Relaxed structures from a DFT study of Ni on Hf's site in HfSiO4 (I41/amd)

They can include metastable forms and reference structures, such as a clean host or a free molecule. Learned potentials proposed many of the starting structures, and made any amorphous part.

A periodic cell (Hf41NiO168Si42, charge +1, atomic moments summing to 1 μB), relaxed in r2SCAN with forces of up to 0.15 eV/Å left:
252
Lattice="-13.1625 0 5.9708 -6.5812 -13.1625 0 3.2906 3.2906 14.927" pbc="T T T"
Si -3.295 -4.954 0.752
O -6.592 -12.633 1.165
O -6.633 -10.165 1.159
O -9.885 -12.733 1.833
O -3.289 -3.728 1.823
O -3.335 -6.162 1.853
Si -6.606 -11.407 2.241
Si -6.604 -5.035 2.236
Hf -3.292 -1.642 2.232
O -5.401 -8.213 2.595
O -5.372 -1.666 2.648
O -1.216 -1.618 2.64
O -7.876 -8.229 2.834
O -11.965 -11.509 3.33
O -7.812 -11.459 3.334
O -5.383 -11.462 3.319
O -7.803 -4.98 3.331
O -5.378 -4.988 3.308
Hf -9.886 -11.511 3.74
Hf -9.877 -4.938 3.737
Hf -3.303 -4.915 3.73
Si -6.585 -1.66 3.734
Si -6.568 -8.221 3.781
O -9.874 -2.861 4.148
O -3.294 -2.854 4.136
O -3.3 -0.425 4.14
O -9.926 -9.447 4.171
O -9.919 -7.002 4.169
O -3.286 -7.013 4.18
O -13.228 -9.426 4.839
O -6.516 -9.436 4.845
O -13.233 -7.027 4.831
O -6.521 -7.005 4.844
O -6.579 -2.871 4.816
O -6.594 -0.436 4.807
O 0.001 -0.415 4.803
Hf -13.184 -11.529 5.223
Hf -6.59 -11.511 5.231
Si -9.883 -8.224 5.234
Hf -13.171 -4.92 5.224
Hf -6.584 -4.934 5.237
Si -9.872 -1.64 5.224
Si -3.294 -1.639 5.221
O -17.69 -11.477 5.634
O -15.259 -11.477 5.642
O -11.11 -11.513 5.65
O -8.669 -11.515 5.642
O -11.1 -4.936 5.648
O -8.659 -4.936 5.643
O -4.5 -4.927 5.626
O -2.065 -4.933 5.625
O -11.108 -8.22 6.316
O -8.66 -8.224 6.305
O -4.497 -8.223 6.34
O -11.089 -1.635 6.303
O -8.656 -1.641 6.307
O -4.509 -1.64 6.301
O -2.073 -1.641 6.292
O -15.739 -8.213 6.361
Si -16.48 -11.48 6.721
Si -9.886 -11.513 6.721
Hf -13.121 -8.222 6.699
Hf -6.572 -8.221 6.746
Si -9.877 -4.934 6.721
Si -3.281 -4.936 6.703
Hf -13.163 -1.614 6.72
Hf -6.58 -1.646 6.724
O -13.19 -10.283 7.133
O -6.593 -10.295 7.14
O -13.183 -6.155 7.13
O -6.573 -6.145 7.143
O -13.17 -3.707 7.125
O -6.573 -3.716 7.139
O -6.594 0.44 7.124
O 0.001 0.438 7.122
O -16.518 -10.269 7.819
O -9.881 -10.293 7.799
O -9.874 -6.152 7.8
O -3.283 -6.15 7.79
O -9.871 -3.716 7.798
O -3.285 -3.718 7.78
O -3.3 0.434 7.804
O -9.883 0.454 7.793
Si -13.176 -11.509 8.209
Hf -9.854 -8.224 8.226
Hf -3.283 -8.237 8.228
Si -13.168 -4.925 8.204
Si -6.571 -4.93 8.224
Hf -9.867 -1.637 8.201
Hf -3.286 -1.64 8.201
Si -0.005 1.646 8.212
Hf -16.413 -8.218 8.348
O -14.366 -8.224 8.583
O -11.945 -8.227 8.605
O -7.792 -8.209 8.631
O -5.366 -8.228 8.632
O -5.361 -1.653 8.622
O -11.948 -1.616 8.607
O -7.792 -1.636 8.628
O -1.21 -1.614 8.595
O -14.395 -11.509 9.284
O -11.957 -11.51 9.286
O -14.388 -4.94 9.278
O -11.948 -4.934 9.28
O -7.788 -4.931 9.3
O -5.353 -4.933 9.305
O -1.223 1.638 9.29
O 1.214 1.647 9.288
Hf -16.474 -11.532 9.704
Si -13.151 -8.229 9.692
Si -6.577 -8.218 9.716
Hf -9.86 -4.934 9.701
Hf -3.269 -4.935 9.656
Si -13.161 -1.626 9.69
Si -6.573 -1.649 9.707
Si 0.009 -1.622 9.671
Hf -3.296 1.64 9.707
O -9.867 -9.445 10.115
O -9.864 -7.013 10.116
O -3.321 -7.02 10.128
O -9.866 -2.86 10.106
O -3.241 -2.864 10.088
O -9.87 -0.431 10.106
O -3.318 -0.435 10.126
O -16.448 -9.434 10.151
O -13.173 -9.444 10.767
O -6.609 -9.444 10.778
O -13.169 -7.01 10.757
O -6.562 -7.004 10.797
O -13.16 -2.852 10.757
O -6.577 -2.863 10.793
O -6.551 -0.435 10.791
O 0.011 -0.419 10.77
Si -3.299 -8.265 11.185
Si -16.446 -8.225 11.244
Si -9.862 -8.23 11.197
Hf -13.149 -4.931 11.174
Hf -6.56 -4.932 11.217
Si -3.27 -1.666 11.186
Si -9.862 -1.649 11.189
Hf -6.583 1.639 11.194
Hf 0 1.659 11.193
O -2.038 -5.027 11.482
O -17.669 -11.529 11.601
O -15.236 -11.53 11.602
O -11.066 -4.937 11.598
O -8.628 -4.937 11.612
O -4.466 -4.801 11.626
O -4.508 1.638 11.614
O -2.074 1.63 11.613
O 2.074 1.649 11.606
O -4.527 -8.353 12.241
O -15.221 -8.225 12.293
O -11.083 -8.235 12.268
O -8.649 -8.229 12.279
O -4.457 -1.753 12.312
O -11.078 -1.647 12.264
O -8.645 -1.65 12.27
O -2.056 -1.618 12.266
Si -3.213 -5.11 12.588
Hf -13.15 -8.231 12.685
Hf -6.57 -8.232 12.696
Si -9.85 -4.94 12.682
Hf -6.576 -1.66 12.696
Hf -13.155 -1.633 12.669
Hf 0.017 -1.615 12.65
Si -9.871 1.636 12.681
Si -3.289 1.638 12.69
O -13.159 -10.311 13.094
O -6.598 -10.304 13.102
O -13.131 -6.154 13.064
O -6.506 -6.152 13.115
O -13.133 -3.711 13.064
O -6.53 -3.728 13.127
O -6.565 0.415 13.1
O 0.005 0.43 13.104
O -3.365 -6.345 13.525
O -2.75 -3.855 13.685
O -16.451 -10.306 13.753
O -9.867 -10.32 13.779
O -9.847 -6.156 13.765
O -9.844 -3.727 13.766
O -9.866 0.423 13.764
O -3.289 0.41 13.776
Si -13.127 -4.933 14.131
Hf -9.864 -8.236 14.177
Hf -3.313 -8.23 14.16
Si -6.479 -4.946 14.211
Hf -9.862 -1.649 14.175
Hf -3.271 -1.613 14.184
Si -6.574 1.635 14.177
Si -0.005 1.647 14.183
O -14.367 -8.224 14.592
O -11.937 -8.239 14.578
O -7.803 -8.225 14.601
O -5.378 -8.24 14.595
O -1.841 -4.546 14.647
O -7.781 -1.654 14.589
O -5.348 -1.661 14.594
O -1.218 -1.668 14.594
O -11.935 -1.627 14.569
O -14.35 -4.932 15.194
O -11.916 -4.939 15.221
O -7.729 -4.952 15.271
O -5.285 -4.923 15.331
O -7.791 1.636 15.257
O -5.356 1.628 15.256
O -1.223 1.628 15.263
O 1.212 1.656 15.263
Si -13.147 -8.241 15.665
Si -6.588 -8.225 15.681
Hf -9.837 -4.946 15.656
Si -6.57 -1.657 15.677
Hf -9.87 1.635 15.664
Hf -3.294 1.635 15.69
O -16.44 -9.457 16.049
O -9.878 -9.457 16.096
O -9.871 -7.019 16.08
Ni -3.481 -4.938 16.109
O -3.381 -2.966 16.059
O -9.863 -2.874 16.083
O -3.284 -0.521 16.073
O -9.86 -0.439 16.081
O -13.14 -9.456 16.743
O -13.134 -7.021 16.735
O -13.157 -2.851 16.693
O -6.59 -7.012 16.768
O -6.588 -2.866 16.765
O -6.572 -0.437 16.754
Hf -13.137 -4.935 17.068
Si -9.883 -8.23 17.168
Hf -6.602 -4.937 17.193
Si -9.863 -1.655 17.16
Hf -6.586 1.638 17.162
O -11.098 -4.958 17.553
O -8.676 -4.939 17.592
O -8.656 1.642 17.579
O -4.504 1.616 17.573
O -15.227 -8.311 18.209
O -11.084 -1.643 18.236
O -11.1 -8.22 18.25
O -8.661 -1.659 18.256
Hf -13.183 -8.226 18.649
Si -9.909 -4.94 18.654
Si -9.874 1.643 18.658
O -13.15 -3.682 18.947
O -13.287 -6.131 19.028
O -6.575 2.867 19.072
O -9.881 0.427 19.739
O -9.869 2.846 19.758
Si -13.394 -4.856 20.002
O -11.954 -1.668 20.566

A periodic cell (Hf15NiO64Si16, charge -2, atomic moments summing to 2 μB), relaxed in r2SCAN:
96
Lattice="6.5812 -6.5812 5.9708 6.5812 6.5812 5.9708 -6.5812 -6.5812 5.9708" pbc="T T T"
O -1.22 -1.645 2.656
O 1.227 -1.644 2.657
Si 0.004 -1.645 3.724
Hf 3.297 1.651 3.729
O 3.309 -2.86 4.144
O 3.309 -0.43 4.144
O 0.005 -2.866 4.796
O 0.005 -0.424 4.796
Hf 0.001 -4.936 5.221
Si 3.331 -1.645 5.242
O -4.497 -4.941 5.629
O -2.07 -4.933 5.643
O 2.071 -4.93 5.643
O 4.497 -4.945 5.627
O 2.071 1.639 5.643
O 4.497 1.655 5.627
O 2.065 -1.645 6.279
O 4.497 -1.645 6.349
Si -3.292 -4.936 6.715
Si 3.294 -4.934 6.715
Hf 0.003 -1.645 6.716
Si 3.294 1.644 6.714
Hf 6.584 4.936 6.705
Ni 6.523 -1.645 7.045
O 0.001 -6.142 7.143
O 0.002 -3.717 7.114
O 6.57 -3.722 7.099
O 6.57 0.432 7.099
O 6.585 -6.164 7.155
O 6.584 2.874 7.156
O -3.295 -6.156 7.79
O 3.295 -6.154 7.79
O -3.287 -3.729 7.799
O 3.293 -3.727 7.798
O 3.293 0.436 7.798
O 3.296 2.864 7.79
Hf -3.277 -8.227 8.214
Hf 3.282 -8.227 8.213
Si 0.001 -4.918 8.214
Si 6.58 -4.908 8.193
Hf 3.323 -1.645 8.184
Si 6.58 1.618 8.193
O -1.214 -8.227 8.591
O 1.22 -8.226 8.592
O -1.218 -1.645 8.614
O 1.217 -1.645 8.617
O 5.316 -1.645 8.75
O 7.846 -1.646 8.741
O -1.233 -4.883 9.262
O 1.236 -4.883 9.262
O 5.368 -4.924 9.293
O 7.796 -4.919 9.289
O 5.368 1.633 9.293
O 7.796 1.628 9.29
Si 0.003 -8.226 9.708
Hf 3.286 -4.933 9.701
Si -0.003 -1.645 9.704
Si 6.587 -1.645 9.741
Hf 3.286 1.643 9.7
Hf 9.879 1.641 9.7
O 3.282 -9.44 10.112
O 3.282 -7.012 10.112
O 3.274 -2.87 10.126
O 9.886 -2.871 10.126
O 3.274 -0.42 10.126
O 9.886 -0.418 10.127
O 0.001 -9.544 10.597
O 0.001 -6.906 10.594
O 0 -2.863 10.786
O 6.584 -2.865 10.822
O 0 -0.427 10.787
O 6.585 -0.426 10.823
Hf 0 -11.447 11.207
Si 3.264 -8.226 11.212
Hf 0 -5.004 11.208
Hf 6.582 -4.935 11.193
Si 3.286 -1.645 11.189
Si 9.879 -1.645 11.187
O 2.084 -4.931 11.6
O 4.512 -4.939 11.614
O 4.535 -8.227 12.241
O 2.102 -8.227 12.319
O 2.079 -1.645 12.279
O 4.506 -1.644 12.264
O 8.661 -1.645 12.266
O 11.087 -1.644 12.277
Si 3.289 -4.936 12.685
Hf 6.583 -1.646 12.711
O 6.583 -6.155 13.085
O 6.583 -3.73 13.114
O 3.295 -6.143 13.769
O 3.286 -3.716 13.761
Hf 3.246 -8.226 14.144
Si 6.583 -4.953 14.185
O 5.349 -4.987 15.234
O 7.817 -4.987 15.233

A periodic cell (Hf15NiO64Si16, charge +2), relaxed in HSE06 with forces of up to 0.20 eV/Å left:
96
Lattice="6.5812 -6.5812 5.9708 6.5812 6.5812 5.9708 -6.5812 -6.5812 5.9708" pbc="T T T"
O -1.201 -1.66 2.656
O 1.222 -1.642 2.667
Si 0.002 -1.648 3.734
Hf 3.285 1.622 3.747
O 3.394 -2.847 4.157
O 3.367 -0.438 4.179
O -0.009 -2.837 4.844
O -0.015 -0.453 4.829
Hf -0.008 -4.924 5.233
Si 3.459 -1.651 5.25
O 2.075 -4.885 5.635
O 4.5 -4.939 5.627
O 2.094 1.632 5.647
O 4.526 1.624 5.639
O -4.52 -4.903 5.653
O -2.092 -4.902 5.657
O 2.198 -1.658 6.309
O 4.659 -1.621 6.377
Si -3.308 -4.907 6.735
Si 3.295 -4.916 6.707
Hf 0.143 -1.655 6.687
Si 3.313 1.633 6.722
Hf 6.613 4.959 6.744
O 0.035 -6.134 7.113
O 6.579 -6.031 7.14
O 6.585 2.763 7.123
O -0.025 -3.704 7.151
O 6.563 -3.53 7.166
Ni 6.436 -1.628 7.204
O 6.476 0.291 7.16
O -3.299 -6.133 7.809
O 3.296 -6.133 7.773
O -3.326 -3.703 7.835
O 3.313 -3.704 7.794
O 3.313 0.42 7.8
O 3.325 2.849 7.794
Hf -3.266 -8.217 8.227
Hf 3.308 -8.223 8.165
Si 0.011 -4.94 8.207
Si 6.58 -4.817 8.22
Hf 3.289 -1.635 8.233
Si 6.554 1.562 8.226
O 1.23 -8.318 8.531
O 7.763 -1.628 8.503
O -1.179 -8.087 8.641
O 1.248 -1.656 8.618
O -1.148 -1.647 8.584
O 5.427 -1.667 8.679
O -1.177 -5.011 9.319
O 1.22 -4.902 9.287
O 5.376 -4.872 9.305
O 7.791 -4.894 9.301
O 5.356 1.63 9.315
O 7.776 1.611 9.289
Si 0.049 -8.412 9.618
Hf 3.303 -4.906 9.687
Si 0.043 -1.654 9.706
Hf 3.267 1.649 9.711
Hf 9.87 1.662 9.704
Si 6.677 -1.648 9.758
O 3.22 -6.984 10.041
O 3.107 -9.419 10.101
O 9.914 -2.855 10.145
O 3.327 -2.837 10.125
O 3.329 -0.434 10.127
O 9.875 -0.443 10.139
O -0.109 -9.649 10.538
O 0.488 -7.172 10.743
O 0.017 -2.868 10.783
O 6.665 -2.858 10.791
O 0.027 -0.471 10.803
O 6.643 -0.429 10.777
Si 2.998 -8.164 11.085
Hf -0.019 -11.541 11.155
Hf 6.581 -4.95 11.207
Hf 0.016 -4.885 11.189
Si 3.315 -1.636 11.218
Si 9.912 -1.645 11.226
O 4.493 -4.969 11.618
O 2.07 -4.946 11.621
O 1.306 -7.859 11.711
O 3.972 -8.222 12.329
O 2.095 -1.645 12.286
O 4.531 -1.643 12.288
O 8.688 -1.643 12.266
O 11.128 -1.641 12.283
Si 3.284 -4.953 12.704
Hf 6.605 -1.643 12.694
O 6.596 -6.193 13.068
O 6.542 -3.751 13.117
O 3.215 -6.168 13.785
O 3.306 -3.727 13.777
Si 6.568 -4.993 14.169
Hf 3.419 -8.218 14.311
O 5.339 -5.098 15.214
O 7.795 -5.037 15.225

A periodic cell (Hf15NiO64Si16, charge +1, net moment 1 μB), relaxed in HSE06 with forces of up to 0.17 eV/Å left:
96
Lattice="6.5812 -6.5812 5.9708 6.5812 6.5812 5.9708 -6.5812 -6.5812 5.9708" pbc="T T T"
O -1.184 -1.67 2.643
O 1.234 -1.646 2.681
Si 0.006 -1.652 3.738
Hf 3.284 1.623 3.744
O 3.377 -2.846 4.154
O 3.351 -0.437 4.177
O -0.021 -2.844 4.842
O -0.026 -0.453 4.828
Hf -0.008 -4.94 5.227
Si 3.424 -1.651 5.255
O 2.071 -4.876 5.629
O 4.493 -4.932 5.624
O 2.091 1.629 5.645
O 4.52 1.62 5.637
O -4.517 -4.887 5.656
O -2.088 -4.907 5.655
O 2.161 -1.658 6.303
O 4.619 -1.629 6.365
Si -3.304 -4.906 6.732
Si 3.288 -4.908 6.703
Hf 0.111 -1.656 6.701
Si 3.309 1.629 6.721
Hf 6.618 4.952 6.746
O 0.038 -6.138 7.119
O 6.581 -6.063 7.147
O 6.544 -3.577 7.146
O 6.49 0.31 7.124
O 6.589 2.776 7.124
O -0.036 -3.709 7.155
Ni 6.393 -1.652 7.171
O -3.293 -6.131 7.806
O 3.29 -6.131 7.755
O -3.321 -3.704 7.832
O 3.3 -3.704 7.798
O 3.299 0.422 7.804
O 3.328 2.849 7.784
Hf -3.257 -8.214 8.236
Hf 3.326 -8.22 8.154
Si 0.01 -4.944 8.212
Si 6.578 -4.828 8.21
Hf 3.309 -1.633 8.248
Si 6.555 1.549 8.206
O 1.252 -8.329 8.527
O 7.749 -1.646 8.53
O 1.229 -1.656 8.616
O -1.176 -1.647 8.597
O -1.163 -8.085 8.657
O 5.311 -1.656 8.808
O -1.178 -5.022 9.325
O 1.222 -4.906 9.286
O 5.376 -4.873 9.303
O 7.791 -4.902 9.296
O 5.358 1.612 9.304
O 7.775 1.607 9.28
Si 0.08 -8.402 9.625
Hf 3.304 -4.896 9.682
Si 0.027 -1.655 9.706
Si 6.616 -1.652 9.745
Hf 3.269 1.649 9.708
Hf 9.868 1.663 9.703
O 3.319 -6.973 10.008
O 3.175 -9.411 10.084
O 9.917 -2.858 10.142
O 9.88 -0.439 10.136
O 3.266 -2.846 10.153
O 3.268 -0.417 10.155
O -0.088 -9.637 10.549
O 0.564 -7.164 10.724
O 0.013 -2.874 10.785
O 6.67 -2.858 10.811
O 0.023 -0.467 10.804
O 6.659 -0.436 10.797
Si 3.063 -8.142 11.06
Hf -0.018 -11.526 11.177
Hf 0.022 -4.904 11.207
Hf 6.58 -4.94 11.204
Si 3.3 -1.632 11.225
Si 9.913 -1.644 11.216
O 1.447 -7.838 11.645
O 4.499 -4.959 11.621
O 2.079 -4.947 11.619
O 4.017 -8.218 12.327
O 2.096 -1.643 12.313
O 4.527 -1.64 12.289
O 8.698 -1.645 12.264
O 11.131 -1.642 12.275
Si 3.289 -4.948 12.702
Hf 6.615 -1.645 12.685
O 6.589 -6.187 13.074
O 6.543 -3.748 13.123
O 3.219 -6.162 13.782
O 3.311 -3.724 13.776
Si 6.568 -4.988 14.176
Hf 3.359 -8.217 14.3
O 5.338 -5.083 15.22
O 7.796 -5.024 15.23

A periodic cell (Hf15NiO64Si16, net moment 2 μB), relaxed in HSE06 with forces of up to 0.19 eV/Å left:
96
Lattice="6.5812 -6.5812 5.9708 6.5812 6.5812 5.9708 -6.5812 -6.5812 5.9708" pbc="T T T"
O -1.212 -1.671 2.663
O 1.213 -1.671 2.664
Si 0 -1.665 3.736
Hf 3.288 1.645 3.729
O 3.33 -0.435 4.142
O 3.334 -2.854 4.16
O 0.001 -2.873 4.81
O 0 -0.46 4.825
Hf 0 -4.946 5.222
Si 3.379 -1.635 5.234
O -4.491 -4.959 5.64
O 4.492 -4.959 5.64
O -2.073 -4.933 5.639
O 2.074 -4.933 5.639
O 2.08 1.641 5.645
O 4.5 1.65 5.636
O 2.147 -1.646 6.304
O 4.61 -1.591 6.311
Ni 6.581 -1.472 6.258
Si -3.286 -4.936 6.718
Si 3.287 -4.936 6.718
Hf 0.001 -1.651 6.709
Si 3.294 1.645 6.719
Hf 6.582 4.915 6.728
O 6.582 -3.767 7.103
O 0.001 -3.715 7.118
O 6.582 0.327 7.063
O 6.582 2.777 7.136
O 6.581 -6.189 7.155
O 0 -6.147 7.158
O -3.283 -6.149 7.794
O 3.283 -6.15 7.794
O -3.303 -3.72 7.788
O 3.304 -3.72 7.788
O 3.276 0.438 7.8
O 3.303 2.857 7.797
Hf -3.299 -8.229 8.211
Hf 3.299 -8.23 8.213
Si 0 -4.915 8.21
Si 6.582 -4.93 8.202
Hf 3.3 -1.642 8.198
Si 6.581 1.521 8.182
O -1.215 -8.263 8.597
O 1.215 -8.263 8.597
O -1.21 -1.643 8.613
O 1.211 -1.643 8.613
O 5.316 -1.646 8.798
O 7.847 -1.646 8.801
O -1.218 -4.882 9.275
O 1.219 -4.883 9.275
O 5.374 -4.949 9.299
O 7.789 -4.949 9.299
O 5.374 1.571 9.274
O 7.789 1.571 9.274
Si 0 -8.196 9.644
Hf 3.294 -4.936 9.7
Si 0.001 -1.624 9.701
Hf 3.289 1.648 9.706
Hf 9.874 1.649 9.705
Si 6.579 -1.661 9.771
O 3.248 -9.435 10.132
O 3.252 -7.016 10.113
O 3.279 -2.858 10.116
O 9.884 -2.858 10.116
O 3.269 -0.435 10.117
O 9.893 -0.435 10.117
O 0 -6.919 10.614
O 0 -9.331 10.83
O 6.582 -2.877 10.824
O 0 -2.835 10.786
O 6.582 -0.451 10.836
O 0 -0.42 10.784
Si 3.203 -8.217 11.205
Hf 6.581 -4.956 11.204
Hf 0 -4.908 11.184
Si 3.282 -1.647 11.194
Si 9.881 -1.648 11.194
Hf 0.001 -11.496 11.264
O 2.082 -4.931 11.607
O 4.502 -4.94 11.616
O 1.972 -8.172 12.283
O 4.435 -8.228 12.275
O 2.074 -1.654 12.277
O 11.088 -1.653 12.277
O 4.496 -1.648 12.265
O 8.667 -1.648 12.265
Si 3.287 -4.936 12.689
Hf 6.581 -1.659 12.697
O 6.582 -6.159 13.127
O 6.582 -3.738 13.108
O 3.306 -6.144 13.77
O 3.279 -3.724 13.768
Hf 3.285 -8.224 14.168
Si 6.582 -4.934 14.2
O 5.372 -4.897 15.277
O 7.79 -4.897 15.277

A periodic cell (Hf15NiO64Si16, charge -2, net moment 2 μB), relaxed in HSE06:
96
Lattice="6.5812 -6.5812 5.9708 6.5812 6.5812 5.9708 -6.5812 -6.5812 5.9708" pbc="T T T"
O -1.217 -1.652 2.669
O 1.217 -1.652 2.67
Si 0 -1.65 3.739
Hf 3.293 1.649 3.732
O 3.309 -2.856 4.147
O 3.303 -0.436 4.144
O 0 -2.868 4.805
O 0 -0.43 4.806
Hf -0.001 -4.95 5.22
Si 3.321 -1.644 5.242
O -4.494 -4.942 5.639
O -2.074 -4.933 5.647
O 2.075 -4.933 5.646
O 4.494 -4.941 5.638
O 2.077 1.64 5.646
O 4.496 1.643 5.638
O 2.069 -1.648 6.278
O 4.506 -1.633 6.329
Ni 6.581 -1.583 6.39
Si -3.29 -4.935 6.72
Si 3.291 -4.935 6.719
Hf -0.001 -1.647 6.729
Si 3.292 1.642 6.72
Hf 6.583 4.934 6.719
O 0.001 -6.146 7.143
O 0.001 -3.728 7.129
O 6.581 -3.746 7.093
O 6.581 0.438 7.091
O 6.581 -6.175 7.165
O 6.581 2.865 7.156
O -3.293 -6.153 7.79
O 3.293 -6.152 7.79
O -3.285 -3.733 7.802
O 3.285 -3.733 7.802
O 3.281 0.442 7.804
O 3.296 2.861 7.789
Hf -3.29 -8.228 8.212
Hf 3.29 -8.228 8.215
Si 0 -4.931 8.216
Si 6.582 -4.908 8.193
Hf 3.362 -1.645 8.197
Si 6.582 1.604 8.191
O -1.216 -8.23 8.583
O 1.216 -8.231 8.582
O -1.214 -1.646 8.621
O 1.215 -1.646 8.621
O 5.271 -1.647 8.808
O 7.893 -1.647 8.811
O -1.22 -4.918 9.278
O 1.221 -4.918 9.277
O 5.371 -4.927 9.29
O 7.792 -4.927 9.291
O 5.371 1.627 9.287
O 7.792 1.627 9.287
Si 0 -8.232 9.663
Hf 3.289 -4.932 9.706
Si 0 -1.643 9.701
Si 6.582 -1.649 9.701
Hf 3.287 1.64 9.707
Hf 9.877 1.64 9.703
O 3.273 -9.438 10.118
O 3.278 -7.017 10.115
O 3.24 -2.876 10.143
O 9.924 -2.876 10.144
O 3.24 -0.418 10.142
O 9.924 -0.418 10.143
O 0 -9.485 10.664
O 0 -6.967 10.653
O 0 -2.859 10.786
O 6.581 -2.862 10.815
O 0 -0.431 10.788
O 6.581 -0.435 10.815
Hf 0.001 -11.47 11.232
Si 3.261 -8.226 11.212
Hf 0.001 -4.972 11.221
Hf 6.58 -4.928 11.191
Si 3.274 -1.647 11.191
Si 9.889 -1.646 11.191
O 2.086 -4.938 11.61
O 4.505 -4.941 11.618
O 4.513 -8.23 12.248
O 2.076 -8.214 12.299
O 2.076 -1.647 12.288
O 4.492 -1.646 12.26
O 8.671 -1.646 12.261
O 11.087 -1.647 12.29
Si 3.29 -4.939 12.691
Hf 6.58 -1.648 12.668
O 6.582 -6.147 13.101
O 6.582 -3.73 13.112
O 3.3 -6.139 13.775
O 3.285 -3.72 13.76
Hf 3.22 -8.227 14.165
Si 6.582 -4.943 14.189
O 5.36 -4.95 15.248
O 7.804 -4.95 15.248

A periodic cell (Hf15NiO64Si16, charge -3, net moment 1 μB), relaxed in HSE06 with forces of up to 0.11 eV/Å left:
96
Lattice="6.5812 -6.5812 5.9708 6.5812 6.5812 5.9708 -6.5812 -6.5812 5.9708" pbc="T T T"
O -1.223 -1.647 2.672
O 1.224 -1.647 2.673
Si 0 -1.646 3.731
Hf 3.298 1.652 3.729
O 3.306 -2.857 4.143
O 3.305 -0.435 4.143
O 0 -2.869 4.791
O 0 -0.423 4.791
Hf -0.001 -4.947 5.22
Si 3.306 -1.646 5.244
O -4.492 -4.941 5.632
O -2.075 -4.931 5.648
O 2.076 -4.931 5.647
O 4.492 -4.941 5.631
O 2.076 1.639 5.647
O 4.492 1.648 5.631
O 2.031 -1.646 6.254
O 4.448 -1.645 6.358
Si -3.294 -4.934 6.717
Si 3.294 -4.934 6.716
Hf -0.001 -1.646 6.722
Ni 6.582 -1.643 6.706
Si 3.294 1.641 6.716
Hf 6.583 4.936 6.711
O 0.001 -6.138 7.148
O 6.581 -3.782 7.075
O 0.001 -3.726 7.114
O 6.581 0.489 7.075
O 6.581 -6.199 7.181
O 6.581 2.906 7.18
O -3.296 -6.153 7.786
O 3.296 -6.152 7.786
O -3.287 -3.735 7.801
O 3.288 -3.736 7.801
O 3.288 0.444 7.801
O 3.296 2.86 7.786
Hf -3.281 -8.227 8.21
Hf 3.281 -8.227 8.214
Si 0 -4.919 8.217
Si 6.582 -4.923 8.189
Hf 3.363 -1.647 8.187
Si 6.582 1.631 8.189
O -1.217 -8.227 8.572
O 1.218 -8.227 8.571
O -1.214 -1.646 8.618
O 1.214 -1.646 8.617
O 5.236 -1.647 8.886
O 7.927 -1.648 8.886
O -1.235 -4.872 9.254
O 1.236 -4.872 9.254
O 5.37 -4.923 9.289
O 7.793 -4.923 9.29
O 5.37 1.631 9.289
O 7.792 1.631 9.29
Si 0 -8.227 9.683
Hf 3.284 -4.929 9.704
Si 0.001 -1.646 9.701
Si 6.582 -1.647 9.721
Hf 3.283 1.636 9.704
Hf 9.88 1.637 9.7
O 3.276 -9.439 10.114
O 3.277 -7.016 10.114
O 3.226 -2.882 10.15
O 3.227 -0.411 10.149
O 9.936 -0.411 10.15
O 9.937 -2.882 10.15
O 0 -9.574 10.517
O 0 -6.882 10.517
O 0 -2.86 10.786
O 6.582 -2.864 10.832
O 0 -0.432 10.786
O 6.582 -0.428 10.831
Hf 0.002 -11.448 11.22
Si 3.276 -8.227 11.215
Hf 0.002 -5.007 11.219
Hf 6.58 -4.927 11.19
Si 3.273 -1.646 11.187
Si 9.89 -1.646 11.188
O 2.09 -4.933 11.603
O 4.506 -4.943 11.619
O 4.551 -8.228 12.224
O 2.133 -8.226 12.327
O 2.08 -1.646 12.29
O 4.493 -1.646 12.255
O 8.67 -1.646 12.256
O 11.083 -1.646 12.291
Si 3.288 -4.94 12.688
Hf 6.58 -1.646 12.686
O 6.582 -6.147 13.084
O 6.582 -3.735 13.119
O 3.294 -6.139 13.772
O 3.285 -3.721 13.757
Hf 3.219 -8.228 14.155
Si 6.581 -4.955 14.187
O 5.346 -5.001 15.225
O 7.817 -5.001 15.224
